Within r2SCAN+rVV10, tetragonal Cs<sub>2</sub>Mg<sub>2</sub>BiP (P4mm) is found to have an atomic volume of 32.6 Å^3/atom.

PrCuIn (P-62m) was studied in r²SCAN, where its atomic volume equals 22.8 Å^3/atom.

orthorhombic TiV<sub>2</sub>Ir (Ama2) was studied in r²SCAN, where its atomic volume equals 14.1 Å^3/atom.

tetragonal MgTa<sub>4</sub>Rh<sub>5</sub> (P4/mmm) was studied in r²SCAN, where its atomic volume equals 15.5 Å^3/atom.

Within r2SCAN+rVV10, monoclinic Na<sub>3</sub>LaNp<sub>2</sub>Te<sub>6</sub> (C2/m) is found to have an atomic volume of 33.2 Å^3/atom.

Within r²SCAN, InAlWO6 (P-31c) is found to have an atomic volume of 11.0 Å^3/atom.

monoclinic YbCo(OH)<sub>2</sub>Cl<sub>2</sub> (Pm) was studied in r2SCAN+U+rVV10, where its atomic volume equals 14.5 Å^3/atom.

monoclinic Sr<sub>3</sub>ZnBi (C2/m) was studied in r2SCAN+rVV10, where its atomic volume equals 37.6 Å^3/atom.

monoclinic AuAsO<sub>2</sub> (C2) was studied in r2SCAN+rVV10, where its atomic volume equals 17.2 Å^3/atom.

monoclinic Cs<sub>3</sub>PaCl<sub>7</sub> (Cm) was studied in r2SCAN+rVV10, where its atomic volume equals 37.2 Å^3/atom.

Within r²SCAN, rhombohedral FrIO<sub>3</sub> (R3m) is found to have an atomic volume of 21.7 Å^3/atom.

Within r²SCAN, orthorhombic Sr<sub>3</sub>Ga<sub>2</sub>O<sub>5</sub>Cl<sub>2</sub> (P2<sub>1</sub>2<sub>1</sub>2<sub>1</sub>) is found to have an atomic volume of 18.3 Å^3/atom. In experiments on Sr3Ga2O5Cl2 (P21), the volume is 18.25 Å³/atom (diffraction).